| Crystal | Symmetry | Case | measured | Functional | Remark | Vacuum work function [eV] |
|---|---|---|---|---|---|---|
| Ti4CoSn | P4/mcc | (101) surface, 6.0 Å film | - | r2SCAN+rVV10 | - | 4.1 |
| fcc palladium(111) surface | - | film 8.9 angstroms in thickness | work function = 5.68 eV (single crystal, (111) face, photoelectron threshold yield in ultrahigh vacuum) | optB88-vdW | - | 5.4 |
| Co<sub>2</sub>Ni<sub>2</sub>Pt | - | film, in (001) orientation,, thickness ≈ 8 Å, indexed as {110} in the underlying tetragonal cell | - | PBEsol | - | 4.3 |
| FeTi<sub>2</sub>(110) surface | I4/mmm | film 10.4 angstroms in thickness | - | HSE06 | - | 4.2 |
| Ag<sub>5</sub>Ba<sub>3</sub> | - | film, in (110) orientation,, around 9 angstroms thick, outermost barium swapped out for strontium | - | PBEsol | - | 2.9 |
| Y3CoTe | P21/m | (010) surface, 3.9 Å film | - | HISS+SOC | - | 2.6 |
| CrCu<sub>3</sub>Pd<sub>3</sub>(0001) surface | P6<sub>3</sub>/m | film 8.8 angstroms in thickness | - | HSE06 | not the ground state | 4.7 |
| Co<sub>2</sub>Ir(001) surface | C2/m | film 17.5 angstroms in thickness | - | r2SCAN | doubtful | 5.1 |